{"compound": "calcium phosphide (Ca₃P₂)", "space_group": "P3̄m1", "system": "+1% uniaxial strain along [11-20]", "method": "PBEsol", "orientationally averaged effective hole mass (harmonic average) [m_e]": 0.389, "E_strain [meV/atom]": 0.199, "uniaxial stress σ (positive in tension) [GPa]": 0.213}
{"compound": "VSeTe", "system": "two-dimensional structure", "method": "r2SCAN+rVV10", "remark": "doubtful", "orientationally averaged effective hole mass (harmonic average) [m_e]": 0.827}
{"compound": "ordered In₀.₅Ga₀.₅Se", "space_group": "I222", "system": "+2% biaxial strain in the (001) plane, other dimensions held", "method": "PBE", "remark": "doubtful: the gap is so narrow that the bands may be inverted", "orientationally averaged effective hole mass (harmonic average) [m_e]": 0.532}
{"compound": "Al4P3As", "space_group": "Cm", "method": "PBE+D3", "orientationally averaged effective hole mass (harmonic average) [m_e]": 0.314}
{"compound": "Rb₄SnO₄", "space_group": "P1̄", "method": "WC", "remark": "doubtful", "orientationally averaged effective hole mass (harmonic average) [m_e]": 2.774}
{"compound": "Ga5AlN6", "space_group": "R3", "system": "-0.8% biaxial strain in the (0001) plane", "method": "PBEsol", "orientationally averaged effective hole mass (harmonic average) [m_e]": 0.524, "E_strain [meV/atom]": 2.065, "mean in-plane stress (negative in compression) [GPa]": -3.580}
{"compound": "CdZnS2", "space_group": "P63mc", "system": "+1% biaxial strain in the (10-10) plane", "method": "PBEsol", "orientationally averaged effective hole mass (harmonic average) [m_e]": 0.378, "E_strain [meV/atom]": 1.263, "mean in-plane stress (negative in compression) [GPa]": 1.066}
{"compound": "Sb₂SSeI₂", "space_group": "P2₁/m", "method": "r2SCAN", "orientationally averaged effective hole mass (harmonic average) [m_e]": 1.278}
{"compound": "silver tetrathiophosphate (Ag₃PS₄)", "space_group": "Pmn2₁", "system": "+1.2% biaxial strain in the (001) plane", "method": "PBEsol", "orientationally averaged effective hole mass (harmonic average) [m_e]": 0.826, "E_strain [meV/atom]": 1.404, "mean in-plane stress (negative in compression) [GPa]": 0.983}
{"compound": "2H-AlCuO₂", "system": "at 3 GPa", "method": "LAK", "remark": "doubtful", "orientationally averaged effective hole mass (harmonic average) [m_e]": 6.088, "experiment": "AlCuO2 (delafossite 3R, R-3m) at ambient pressure: hole mass 0.9 m_e (single crystal, in the basal plane, 300 K, ARPES)"}
{"compound": "BeBr2", "space_group": "Ibam", "method": "LDA", "orientationally averaged effective hole mass (harmonic average) [m_e]": 2.631}
{"compound": "TlLaTa₂O₇", "space_group": "P4/mmm", "method": "PBEsol", "remark": "doubtful", "orientationally averaged effective hole mass (harmonic average) [m_e]": 1.344}